First-principles data

formula  space group  system  method  remark  result  expt.
gallium phosphide  I4mm  under 1.5 GPa pressure  rVV10  -  mass density 4.496 g/cm^3; mean NN distance 2.401 Å; ⟨d⟩ from the P site to its 3 NNs 2.499 Å  GaP (F-43m) at ambient pressure: density = 4.13 g/cm³ (theoretical density)
rock-salt potassium fluoride  -  -  PBE+D4  -  VRH Poisson's ratio 0.265; aggregate compressional wave velocity V_P 4.679 km s⁻¹; aggregate shear-wave velocity V_S 2.646 km s⁻¹; Debye temperature from elastic constants 325.3 K  Poisson's ratio = 0.275 (NaCl structure, polycrystal, 298 K, Voigt-Reuss-Hill average of single-crystal constants, from single-crystal elastic constants), longitudinal speed of sound = 4.641 km/s (298 K), transverse speed of sound = 2.549 km/s (rock salt, 300 K, Hill average of single-crystal constants, ultrasonic pulse), Debye temperature = 336 K (cubic)
NiAl  R-3m  +0.8% biaxial strain in the (0001) plane  PBE  -  lattice parameter along the a axis 2.753 Å; cell parameter along the c axis 11.66 Å; mass density 5.577 g/cm^3; mean NN distance 2.511 Å; shortest Al–X distance (X in the first shell) 2.511 Å; longest Al–X distance (X = first-shell neighbor) 2.753 Å  unstrained NiAl (Pm-3m): density = 5.869 g/cm³
1T-TaSe2  P-3m1  +2% biaxial strain in the (0001) plane  optB88-vdW  -  DOS within ~0.2 eV of E_F 0.665 states/eV per atom; average v_F 4.172 10⁵ m/s; elastic strain energy 8.727 meV per atom; average of the two in-plane principal stresses (tension taken as positive) 2.788 GPa  -
V6Zn2CSe  P4/mmm  on the lattice of Mn6Zn2CSe  PBEsol  -  magnetic moment 0.12 μB/atom  -
Hf4Sn2SiGeO16  Pmmm  ε = +1% along [010], all other strain components zero  PET-OMat-S (machine-learned potential)  -  elastic strain energy 1.307 meV per atom; σ_uniaxial (tensile > 0) 3.560 GPa  -
W2Se3Te  P-3m1  +1.8% shear deformation between [1-100] and [11-20]  rVV10  -  elastic strain energy 1.458 meV per atom; shear stress 1.148 GPa  -
AgFeC2O6  R-3  -  PBE  not the ground state  bulk modulus B_0 70 GPa  -
BiSb3S6  -  sheet, -0.8% biaxial strain in its plane  HSE06  -  calculated minimum direct band gap 1.472 eV  -
SnWO5  Pmc21  -  PBEsol  -  hole effective mass (harmonic mean over directions) 4.437 m0  -
GeSi3  P2_1/m  under 3 GPa pressure  Tersoff (force field)  -  softest optical mode frequency at q = 0 (negative if unstable) 127.2 cm⁻¹  -
In2AlP2Sb  Imm2  +1% uniaxial strain parallel to [001]  r²SCAN  -  m_e* 0.09 m0  -
Sn2GeSiO8  Cmmm  -1% biaxial strain in the (010) plane  MACE-MPA-0 (machine-learned potential)  -  volume per atom 10.5 Å^3/atom  -
GeSSe  -  two-dimensional crystal  PBE  -  heat of formation -0.14 eV/atom  -
AgCuAl6  P-6m2  under 2.5 GPa pressure  PBEsol  -  lattice parameter along the a axis 4.373 Å; cell parameter along the c axis 7.842 Å; mass density 4.263 g/cm^3; mean NN distance 2.528 Å; ⟨d⟩ from the Ag site to its 5 NNs 2.562 Å  -
MgFeF4  Cmmm  -  PET-OMat-S (machine-learned potential)  -  softest optical mode frequency at q = 0 (negative if unstable) 63.07 cm⁻¹  -
Cr2Fe2Ni  Fmm2  -  PET-OMat-S (machine-learned potential)  -  volume per atom 11.3 Å^3/atom  -
27R-silicon carbide  -  +3.6% uniaxial strain parallel to [1-100]  PBEsol  -  ⟨ε_⊥⟩ -0.498 %  -
In2NAs  P-4m2  -  SCAN  -  volume per atom 21.2 Å^3/atom  -
Sn3SSe5  R3  +1.5% biaxial strain in the (0001) plane  PBE+D3  doubtful  m_e* 0.08 m0  -
Rb2Pd3Se4  Fddd  -  PBEsol  -  lattice parameter along the a axis 6.346 Å; lattice parameter b 11.08 Å; cell parameter along the c axis 26.97 Å; mass density 5.646 g/cm^3; mean NN distance 2.709 Å; shortest Rb–X distance (X in the first shell) 3.610 Å  a = 11.076 Å (Guinier X-ray powder diffraction, on the paper's own axes)
WTiO4  Cmmm  +3.38% shear deformation between [100] and [010]  r²SCAN  -  DOS within ~0.2 eV of E_F 0.579 states/eV per atom  -
Ga4Te2SeS  -  two-dimensional crystal  HSE06@PBE  doubtful  CBM depth below vacuum 3.71 eV  -
Ta3NbS7Se  P3m1  biaxial ε_∥ = +1.5%, (0001) plane  LDA  doubtful  DOS within ~0.4 eV of E_F 0.671 states/eV per atom  -